Simulation summary

orthorhombic CsPbBr3, +1.2% [100] uniaxial strain by DFT-PBEsol -> volume 37 Å³/atom; vs expt.: unstrained CsPbBr3 (Pnma): volume 39.83 Å³/atom (diffraction)
Ba2AlSi3 [Imm2, orthorhombic] by BEEF-vdW -> volume 26 Å³/atom
Sc4Ir2Cu [R-3m, rhombohedral] by DFT-r2SCAN -> volume 19 Å³/atom
InSbO3 [R3m], at 3 GPa by r²SCAN+rVV10 -> volume 15 Å³/atom